Computed values

crystal	symmetry	system	theory	remark	result	measured
GaIn2Lu	P4/mmm, No. 123	-	PET-MAD-S 1.6 (machine-learned potential)	-	E_form -0.43 eV atom⁻¹	-
Mg3ZnO4	R-3m	-0.5% uniaxial strain along [0001]	PBE+D3(BJ)	-	strain energy per atom 0.262 meV/atom; σ_uniaxial (tensile > 0) -1.514 GPa	-
NiLiP2O7	C2, No. 5	ε_biax = +0.8% in the (100) plane	HSEsol	-	computed band gap 1.36 eV	-
InAgRb2Cl6 double perovskite	-	ε_biax = -0.5% in the (001) plane	r2SCAN	-	effective mass of electrons 0.30 m_e	-
L12 PdNi3	-	-	PBE	-	near-EF spin polarization -81.86 %; highest spin moment of any atom 0.757 μ_B	-
Pb5SnSi2	P3m1, No. 156	-	PET-OMat-S (machine-learned potential)	-	V/N 36.0 Å³/atom	-
ZnMn3N	Pm-3m, No. 221	-	PET-OMat-S (machine-learned potential)	-	V/N 11.0 Å³/atom	volume 11.88 Å³/atom (diffraction)
MoMnP2	P-3m1	-	PBE	-	V/N 13.6 Å³/atom	-
SiPdGe	P4/nmm	-	PBE	-	V/N 16.8 Å³/atom	-
Sn2Ge5Si	P3m1	-	GFN1-xTB (tight binding)	-	V/N 26.0 Å³/atom	-
GeGaSbTe4	-	sheet	PBE	-	computed band gap 0.00 eV	-
Zn2SnGeO6	R3	-	r2SCAN	-	computed band gap 2.24 eV	-
Al4Te3	R-3m	-	PET-OMat-S (machine-learned potential)	-	lowest optical-branch frequency at the BZ center (negative for an imaginary mode) 61.23 1/cm	-
W2C	Pbcn	+1.6% uniaxial strain along [001]	PBEsol	-	density of states within about 0.4 eV of the Fermi energy 0.472 states/eV per atom; strain energy per atom 3.941 meV/atom; σ_uniaxial (tensile > 0) 6.635 GPa	-
Ta6CN2	P312	-	PBE	-	lowest optical-branch frequency at the BZ center (negative for an imaginary mode) 118.7 1/cm	-
In2SbAs	P4mm	-	LDA	without LO-TO splitting	ω_max(Γ) 167 1/cm	-
Y2O3	P-421c	+1.6% biaxial strain in the (110) plane	CHGNet 0.3.0 (machine-learned potential)	-	strain energy per atom 3.514 meV/atom; mean biaxial stress (tension positive) 1.843 GPa	-
Nb5TiCN5	P3m1, No. 156	at a pressure of 8 GPa	revTPSS	-	density of states within about 0.4 eV of the Fermi energy 0.414 states/eV per atom	-
Au3Cd	Pm-3m	at 12 GPa	PBE	-	lowest optical-branch frequency at the BZ center (negative for an imaginary mode) 86.34 1/cm	-
NbBiCa2O6	Amm2, No. 38	-	SevenNet-0 (machine-learned potential)	without LO-TO splitting	ω_max(Γ) 811 1/cm	-
V2N	I41/amd, No. 141	-	PBE	-	density of states within about 0.2 eV of the Fermi energy 0.859 states/eV per atom	-
ordered MgTe0.25Se0.75	P-43m, No. 215	-	PBEsol+D3	-	V/N 27.6 Å³/atom	-
SrTi3O6	P4/mmm	-	TPSS	-	density of states within about 0.2 eV of the Fermi energy 0.299 states/eV per atom; near-EF spin polarization 68.22 %; highest spin moment of any atom 1.581 μ_B	-
WGeSi	Amm2, No. 38	+2% [010] uniaxial strain	SevenNet-l3i5 (machine-learned potential)	-	strain energy per atom 5.231 meV/atom; σ_uniaxial (tensile > 0) 5.704 GPa	-